Calculated properties

Formula & Symmetry & Method & Formation enthalpy [eV per atom] & experimental value \\
\hline
tetragonal AgIn$_5$Te$_8$ (silver indium telluride) & P$\bar{4}$2m & r2SCAN+rVV10 & -0.40 & formation enthalpy = -507 kJ/mol (at 298 K, by electromotive force measurements) \\